AgPSe in Pnma, +0.8% biaxial strain in the (001) plane by r2SCAN → longest P bond length in the first coordination shell 2.401 Å, out-of-plane strain normal to (001) -0.866 %
CoCrF6 in R-3 by PBEsol → cell volume per atom 11.5 Å^3/atom
cubic K2TeBr6 in Fm-3m, -2% uniaxial strain along [001] by DD-PBE0 → computed band gap 3.33 eV [experimental value: unstrained K2TeBr6 (P21/c): optical gap = 2.17 eV (optical)]
Ru2B3 in P6_3/mmc, no. 194, at a pressure of 5 GPa by PET-MAD-S 1.6 (machine-learned potential) → cell volume per atom 9.2 Å^3/atom [experimental value: Ru2B3 (P63/mmc) at ambient pressure: volume = 9.36 Å³/atom (diffraction)]